When AuRbSe (Cmcm, #63) (+1.5% (001) biaxial strain) is calculated with GW (G0W0 from PBE), the computed smallest direct gap is 3.151 eV.
We ran PBE+D3 on In5P4As (R3m) (+3% biaxial strain in the (0001) plane, other dimensions held) (remark: doubtful: the gap is so narrow that the bands may be crossed or inverted) and found that its computed smallest direct gap is 0.056 eV.
Experimentally, CaF2 (fluorite, Fm-3m) has a smallest direct gap of 11.7 eV (single crystal, Γ15-Γ1 interband transition, above exciton peak, reflection spectra). When CaF2 (P42/mnm, #136) is calculated with PBE, the computed smallest direct gap is 6.765 eV.
We ran HSE06@PBE on Ruddlesden-Popper O4Sr2Zr (ε = +1% along [110], all other strain components zero) and found that its computed smallest direct gap is 5.287 eV.
When CsCl-type CsAu (Pm-3m) (+2.4% uniaxial strain along [001], other dimensions held) is calculated with HSE06@PBE, the computed smallest direct gap is 2.003 eV.
When ordered In0.25Ga0.25Al0.5Sb (P-4m2, #115) (+2% strain applied along the [110] axis) is calculated with HSE06@PBE, the computed smallest direct gap is 0.810 eV.
We ran HSE06@PBE on ordered Ge0.5Si0.5O2 (P63mc, #186) (at 20 GPa) and found that its computed smallest direct gap is 6.942 eV.
Experiment gives Al2O3 (R-3c) a band gap of 8.8 eV. When Al2O3 (R-3, #148) is calculated with RPBE, the computed smallest direct gap is 5.549 eV.
In the lab, CuI (zincblende, F-43m) shows a band gap of 3.1 eV. When wurtzite CuI (P63mc, #186) is calculated with HSE06, the computed smallest direct gap is 2.096 eV.
We ran PBE+D3(BJ) on ordered AlTe0.25Se0.5S0.25 (P3m1, #156) (+1.6% strain applied along the [1-100] axis) and found that its computed smallest direct gap is 1.150 eV.
Experiment gives unstrained AsGa (cubic, F-43m) a band gap of 1.35 eV. We ran GW (G0W0 from PBE) on AsGa (+4.5% shear, axes [110] and [001]) and found that its computed smallest direct gap is 0.829 eV.
When ordered Zr1.5Ti0.5O3S (Pm, #6) is calculated with PBE, the computed smallest direct gap is 1.710 eV.
We ran PBE on Ga2InN3 (P63mc, #186) (-1.5% (0001) biaxial strain) and found that its computed smallest direct gap is 0.434 eV.
When InGaSe2 (P-6m2) is calculated with GW (G0W0 from PBEsol), the computed smallest direct gap is 1.161 eV.
When SSe2Zn3 (I-4m2, #119) is calculated with PBEsol, the computed smallest direct gap is 1.437 eV.
We ran r2SCAN0 on HgZnSeTe (R3m) and found that its computed smallest direct gap is 1.268 eV.
We ran GW (G0W0 from PBEsol) on O6PbSr2Zr (P4mm, #99) and found that its computed smallest direct gap is 2.000 eV.
When F9Sc2Y (Cmmm, #65) is calculated with PBE, the computed smallest direct gap is 6.174 eV.
We ran PBE0 on ordered AlP0.5As0.25Sb0.25 (P-42m, #111) and found that its computed smallest direct gap is 1.830 eV.
We ran PBE on InLiO2 (P63/mmc, #194) and found that its computed smallest direct gap is 1.903 eV.
We ran r2SCAN on a sheet of AlCl3 (-1% biaxial strain in its plane) and found that its computed smallest direct gap is 6.367 eV.
When HfLa2O6Pb (R-3, #148) is calculated with HSEsol, the computed smallest direct gap is 3.729 eV.
In the lab, unstrained NaNO2 (Imm2) shows an optical gap of 3.14 eV (293.15 K, optical absorption edge). We ran PBE on NaNO2 (Imm2) (+1.6% uniaxial strain along [010], other dimensions held) and found that its computed smallest direct gap is 2.552 eV.
We ran PBE0 on N11Na3V6 (P4bm, #100) and found that its computed smallest direct gap is 2.782 eV.
When Bi2GeS7Sb2 (P3m1, #156) is calculated with PBE0@PBE, the computed smallest direct gap is 1.403 eV.
Experiment gives unstrained NbO4Sb (Pna21) a band gap of 3.12 eV (powder). We ran HSE06@PBE on stibiocolumbite (NbO4Sb) (+0.5% (001) biaxial strain) and found that its computed smallest direct gap is 4.166 eV.
We ran PBE0 on ordered InP0.5As0.5 (P-4m2, #115) (+0.75% (001) biaxial strain) and found that its computed smallest direct gap is 1.506 eV.
When ordered In0.5Al0.5As0.5P0.5 (Pmm2, #25) (-3% (001) biaxial strain) is calculated with PBE0, the computed smallest direct gap is 2.572 eV.
We ran HSE06 on SeSnTeZn (P-6m2, #187) and found that its computed smallest direct gap is 0.965 eV.
Experimentally, unstrained PbSe (rocksalt, Fm-3m) has a smallest direct gap of 0.29 eV (300 K). When rock-salt PbSe (Fm-3m, #225) (-1% strain applied along the [111] axis) is calculated with GW (G0W0 from PBE), the computed smallest direct gap is 0.592 eV.
We ran HSE06@PBE on BiO6Pb2Ta (Amm2, #38) (-1.5% (001) biaxial strain) and found that its computed smallest direct gap is 2.562 eV.
When GaGeO7ScSi (P1, #1) (-2% (001) biaxial strain) is calculated with HSE06, the computed smallest direct gap is 5.935 eV.